Computed values

| Crystal | Space group | System | experimental value | Method | Atomic volume [Å^3/atom] |
|---|---|---|---|---|---|
| SbBiTeSe2 | Cm | - | - | rVV10 | 31 |
| Y2Fe4Si3Ge | Amm2 | - | - | HSE06 | 15 |
| L12 YAl3 | - | - | - | PET-OMat-S (machine-learned potential) | 19 |
| In2AlNSb2 | P3m1 | at 2 GPa | - | HSE12s | 25 |
| GeSiC2 | R3m | - | - | GFN1-xTB (tight binding) | 12 |
| CuHg2GaTe3S | Cm | - | - | PET-OMAD-S+D3(BJ) (machine-learned potential) | 27 |
| BaPdO3 | P63mc | - | - | OFR2 | 15 |
| Si2CGe | Pmn21 | -1.2% strain applied along the [010] axis | - | LDA | 14 |
| Cu5Sn | C2/m | - | - | PBEsol | 13 |
| TiSe3 | P21/m | - | - | rVV10 | 22 |
| stishovite (SiO2) | - | - | volume = 7.77 Å³/atom (diffraction) | rev-vdW-DF2 | 8 |
| monoclinic AlNbO4 | - | - | - | HISS | 12 |